DFT results

r²SCAN+rVV10 gives marcasite-type OsSb$_2$ (spin polarization neglected) a calculated band gap of 0.5 eV. In the lab, OsSb2 (Pnnm) shows a band gap of 0.2 eV.
vdW-DF3-opt2 predicts that S$_3$TaTl in Pnma, no. 62 has a calculated band gap of 0.3 eV. As measured, it has a band gap of 0.78 eV (chain structure of edge-sharing double octahedra, powder, optical measurement).
HSE gives wurtzite-derived Mg$_2$N$_3$Sb a calculated band gap of 2.0 eV.
HSE gives Ag1 Be3 S5 Sc1 in R3m a calculated band gap of 1.9 eV.
DD-r²SCANH predicts that AlN in P63/mmc has a calculated band gap of 7.2 eV. In the lab, AlN (hexagonal) shows a band gap of 6.2 eV (300 K, direct).
r²SCAN gives Cl$_4$Cs$_2$O$_2$U in C2/m, no. 12 a calculated band gap of 2.6 eV.
HSE predicts that LiOH in P4/nmm has a calculated band gap of 5.9 eV.
DD-r²SCANH with spin-orbit coupling gives BrCl$_5$Cs$_2$Hf in Cm, no. 8 a calculated band gap of 6.7 eV.
r²SCAN+rVV10 predicts that AlNaO$_7$P$_2$ in P2$_1$/c, no. 14 has a calculated band gap of 5.9 eV.
r²SCAN predicts that Ni$_2$PtZr in I4/mmm, no. 139 has a calculated band gap of 0.0 eV.
r²SCAN+rVV10 predicts that I$_4$In$_3$Tl in Pmm2, no. 25 has a calculated band gap of 1.5 eV.
HSE gives B$_2$F$_8$Mg in P1, no. 1 a calculated band gap of 10.7 eV.
GGA-PBE gives BeNbSi in P-6m2, no. 187 a calculated band gap of 0.0 eV.
HSE gives F$_{12}$Hg$_5$Sn$_2$ in P-1, no. 2 a calculated band gap of 2.5 eV.
DD-RSH-CAM gives BN in F-43m a calculated band gap of 6.6 eV. In experiments on it, the band gap is 6.27 eV (β, indirect).
r²SCAN predicts that CaLiO$_4$V in Cmcm, no. 63 has a calculated band gap of 4.1 eV.
r²SCAN gives CdGaNi$_3$S$_2$ in R-3m, no. 166 a calculated band gap of 0.0 eV.
HSE predicts that Zn3MoN4 in Pmn21 has a calculated band gap of 3.3 eV.
HSE gives Sc2MoO6 in P-31m a calculated band gap of 3.0 eV.
HSE gives Br$_4$CdLu$_2$O$_2$ in P-3m1, no. 164 a calculated band gap of 4.5 eV.
HSE predicts that BaBiFS$_2$ in P2$_1$/m, no. 11 has a calculated band gap of 1.4 eV.
r²SCAN gives BiF$_4$Li in P2$_1$/c, no. 14 a calculated band gap of 4.5 eV.
HSE predicts that KBiTe2 in R-3m has a calculated band gap of 1.6 eV.
DD-r²SCANH with spin-orbit coupling predicts that GeO$_4$Ti in I-4m2, no. 119 has a calculated band gap of 4.7 eV.